Simulation summary

| compound | symmetry | case | experimental value | method | remark | result |
|---|---|---|---|---|---|---|
| Sc8In2AlGa | Imm2, #44 | - | - | PET-MAD-S 1.6 (machine-learned potential) | - | enthalpy of formation -0.5 eV atom⁻¹ |
| Ba4LiZn | P4/mmm, #123 | - | - | HSE06 | - | theoretical band gap 0.0 eV |
| Ni5In | P-62m, #189 | on the lattice of Cu5In | - | PBEsol | - | average distance from each atom to its closest neighbor 2.531 Å; average distance from the Ni site to its 12 nearest neighbors 2.624 Å |
| NiAgTe | F-43m, #216 | - | - | PET-OMat-S (machine-learned potential) | - | min. optical phonon freq. at Γ (imag. as negative) 107.9 cm-1 |
| Al6As5Sb | P3m1, #156 | - | - | PBEsol | - | incompressibility 68 GPa |
| ZrN2O6F2 | P-3m1, #164 | - | - | SevenNet-0+D3(BJ) (machine-learned potential) | - | enthalpy of formation -1.1 eV atom⁻¹ |
| SrTaN2 | R-3m, #166 | - | - | SG4 | - | density of states within about 0.2 eV of the Fermi energy 0.338 states/eV per atom; avg. Fermi velocity vF 5.850 10⁵ m/s; isotropically averaged Drude plasma energy 5.247 eV; intraband plasma energy for polarisation parallel to the basal plane 5.605 eV; intraband plasma frequency ωp (E ∥ c) 4.444 eV; product of resistivity and electron mean free path, averaged over directions 11.83 10⁻¹⁶ Ω m² |
| Lu | P63/mmc | +3% biaxial strain in the (11-20) plane | unstrained Lu (P63/mmc): resistivity = 58.8 μΩ cm (298 K) | PBEsol | - | ρ(300 K) 46 μΩ-cm |
| Cd3InGa2P3Se3 | Cm, #8 | - | - | PBEsol | doubtful | εs 13 |
| Ga3AlPAs3 | Pmm2, #25 | +1.5% biaxial strain in the (001) plane | - | PBEsol | - | min. optical phonon freq. at Γ (imag. as negative) 72.74 cm-1 |
| orthorhombic perovskite YInO3 | - | +1.6% biaxial strain in the (010) plane, other dimensions held | - | LDA | - | theoretical smallest valence-to-conduction band gap at the same k-point 2.450 eV |
| HfVW2 | F-43m | - | - | r2SCAN | - | enthalpy of formation 0.1 eV atom⁻¹ |
| CaIrSi3 | I4mm, #107 | - | band gap = 0 eV (a metal, no gap) | HSE12s | - | theoretical band gap 0.0 eV |
| Na3HgF6 | R3, #146 | - | - | r2SCAN | - | enthalpy of formation -2.3 eV atom⁻¹ |
| zinc blende InP | - | -1% biaxial strain in the (110) plane | - | CHGNet 0.3.0 (machine-learned potential) | - | min. optical phonon freq. at Γ (imag. as negative) 179.6 cm-1 |
| AgPt | P4/nmm, #129 | on the lattice of RuPt | - | r2SCAN | - | average distance from each atom to its closest neighbor 2.712 Å; average distance from the Ag site to its 12 nearest neighbors 2.735 Å |
| AuBiS2 | R-3m | -1.5% biaxial strain in the (0001) plane | - | PBEsol | - | volume per atom 28 Å^3/atom |
| chalcostibite CuSbS2 | Pnma | - | band gap = 1.5 eV (approximate) | DSH | - | theoretical band gap 1.7 eV |
| α-Li2O | - | - | - | LDA | - | CBM effective mass 0.50 m₀ |
| Pd4Mg3In5 | P-43m, #215 | - | - | HISS | - | volume per atom 21 Å^3/atom |
| SrRuPb2O6 | R-3, #148 | - | - | revTPSS | doubtful: it includes the strain energy of another functional's geometry | enthalpy of formation -1.4 eV atom⁻¹ |
| Sc4TiVPt6 | C2/m, #12 | - | - | PBEsol | - | volume per atom 16 Å^3/atom |
| LaNi2P2 | I4/mmm, #139 | +2% biaxial strain in the (001) plane, other dimensions held | - | HSE06 | - | density of states within about 0.2 eV of the Fermi energy 0.306 states/eV per atom |
| hexagonal BN | - | - | BN (hexagonal layered, P63/mmc): smallest direct gap = 6.36 eV (film, 300 K, photocurrent excitation spectroscopy) | QSGW | - | theoretical smallest valence-to-conduction band gap at the same k-point 7.424 eV |